Calculated properties

compound	symmetry	system	expt.	theory	remark	result
Si5Ge6C	No. 6	external pressure of 6 GPa	-	r²SCAN	-	lattice constant a 6.473 Å; lattice constant b 3.744 Å; lattice constant c 9.169 Å; density 4.396 g/cm³; mean distance to the nearest neighbour 2.203 Å; shortest distance from C to its first shell of neighbours 1.937 Å
CaPdPb4	Cmcm	-	-	GGA-PBEsol	-	volume 26.9 Å³ per atom
YCo2As2	No. 139	-	-	SevenNet-l3i5 (machine-learned potential)	-	volume 16.1 Å³ per atom
Ag2ZnF4	Aem2	-	-	HSE	-	computed band gap 2.80 eV
Sr2GeO2Te2	No. 12	external pressure of 3 GPa	-	MGGAC	-	hole mass (harmonic mean over directions) 0.406 m_e
Cr4Al11	No. 2	-	-	GGA-PBEsol	-	net magnetic moment 0.25 μB per atom
vanadium dioxide (VO2)	No. 225	-	VO2 (P21/c): volume = 9.79 Å³/atom (diffraction)	vdW-DF2	-	volume 9.4 Å³ per atom
RuNiCu3Al5	No. 99	-	-	r²SCAN	without LO-TO splitting	highest zone-center phonon frequency 401 cm⁻¹
NbSn2Se6	No. 12	external pressure of 0.5 GPa	-	HSE06+D3(BJ)	-	computed band gap 0.00 eV
ZrMoN2	No. 174	-	-	PET-OMat-S (machine-learned potential)	-	elastic constant C44 137.0 GPa; Poisson's ratio (Hill average) 0.288; longitudinal speed of sound in a polycrystal 7.575 km/s; transverse speed of sound in a polycrystal 4.130 km/s; elastic Debye temperature 601.9 K
NiPdAu7	No. 162	-	-	EAM (force field)	-	shear modulus (Hill average) 33.02 GPa; Young's modulus (Hill average) 93.01 GPa; elastic constant C11 224.9 GPa; elastic constant C12 147.2 GPa; elastic constant C13 135.6 GPa; elastic constant C33 235.2 GPa
La2TaNbO8	No. 5	biaxially strained by +1.6% in the (100) plane, cell otherwise fixed	-	evGW0@r2SCAN	-	computed smallest direct gap 6.134 eV
In7Te10	No. 155	-	a = 14.873, c = 18.91 Å (diffraction)	r²SCAN	-	lattice constant a 15.26 Å; lattice constant c 19.21 Å; density 5.346 g/cm³; mean distance to the nearest neighbour 2.790 Å; shortest distance from Te to its first shell of neighbours 2.744 Å; longest distance from Te to its first shell of neighbours 2.872 Å
Ga7AlAs2Sb6	No. 6	ε_biax = +1.6% in the (001) plane	-	HSE	-	computed band gap 0.29 eV
Ir3Ni2Cu	No. 156	-	-	GGA-PBEsol	-	density of states within about 0.2 eV of the Fermi level 1.357 states/eV per atom
CdPb4SSe4	No. 87	-	-	GGA-PBEsol	-	formation energy -0.52 eV per atom